Compound	Space group	experiment	Theory	V/N [Å3/atom]
Cs2NaCrF6	No. 225	Cs2NaCrF6 (R-3m): volume = 16.88 Å³/atom (diffraction)	LDA+U	15.0